Calculated properties

SrZn13 (Fm-3c, no. 226) by PBEsol -> density of states N(E) averaged over approximately E_F ± 0.4 eV 0.158 states/eV per atom
O6Pb2SnZr (R3m, no. 160), +1.6% biaxial strain in the (0001) plane, other dimensions held by MACE-MPA-0 (machine-learned potential) -> strain-induced change in total energy 6.838 meV/atom, average of the two in-plane principal stresses (tension taken as positive) 4.448 GPa
L12 LaPb3 (Pm-3m) by PBE (remark: doubtful) -> density of states N(E) averaged over approximately E_F ± 0.2 eV 0.643 states/eV per atom, mean Fermi velocity ⟨v_F⟩ 5.162 10⁵ m/s
CoGa6Pt6Y4 (Im-3m, no. 229) by PBE -> maximum spin magnetic moment on a single atom 0.040 Bohr magnetons
TeZn, +0.8% biaxial strain in the (001) plane by PBEsol (remark: without LO-TO splitting) -> highest optical phonon frequency at Γ 180 cm^-1 [experiment: unstrained TeZn (F-43m): highest zone-centre phonon 176.8 cm⁻¹ (inelastic neutron scattering at room temperature)]
CuN2RbTi (P-4m2, no. 115), +1.6% biaxial strain in the (110) plane by PBEsol -> a-axis length 3.589 Å, cell length c 6.534 Å, ρ 4.438 g/cm3, mean nearest-neighbor separation 2.205 Å, distance from titanium to the closest atom in its first coordination shell 2.019 Å, maximum first-shell bond length around titanium 2.019 Å
VSi (Fm-3m) by LDA -> computed energy band gap 0.0 eV
Li4PCl (R-3m), -4.5% biaxial strain in the (0001) plane, other dimensions held by PET-OMat-S (machine-learned potential) -> strain-induced change in total energy 20.70 meV/atom, average of the two in-plane principal stresses (tension taken as positive) -4.415 GPa
w-BN (P63mc) by vdW-DF-C09 -> arithmetic mean of the Voigt and Reuss shear moduli 383.1 GPa, Hill-averaged Young's modulus 860.9 GPa, E − E(P-6m2) -105.1 meV/atom [experiment: BN (cubic (c-BN), F-43m): shear modulus 405 GPa; BN (α, P63/mmc): Young's modulus 33.73 GPa (ceramic, 298 K, hot-pressed, perpendicular to pressing direction)]
cubic HfO3Pb, at 4 GPa by PBE -> cell volume per atom 14 Å3/atom [experiment: HfO3Pb (Pbam) at ambient pressure: volume 14.10 Å³/atom (100 K, diffraction)]
CGeSnTi (Pmm2, no. 25), -1% biaxial strain in the (001) plane by PET-OMAD-S (machine-learned potential) -> cell volume per atom 19 Å3/atom
O7P2Si (P6_3/m, no. 176) by LDA -> computed energy band gap 6.0 eV